Simulation summary

compound; space group; case; expt.; theory; remark; result
La3Pt2O7; I4/mmm; -; -; r²SCAN-L; -; electronic density of states near the Fermi level (within about 0.4 eV) 0.129 states/eV per atom
Rh (metallic rhodium); -; +1% uniaxial strain parallel to [110]; unstrained Rh (Fm-3m): volume 13.75 Å³/atom (diffraction); MEAM (force field); -; cell volume per atom 13.8 Å3/atom
Al1 Ga1 In2 N4; P4/mmm, #123; -; -; SCAN; -; electronic density of states near the Fermi level (within about 0.2 eV) 0.078 states/eV per atom
Lu5 O1 Se4; I4/mmm, #139; -; -; DFT-PBEsol; without LO-TO splitting; highest-frequency Γ mode without LO–TO splitting 445 cm-1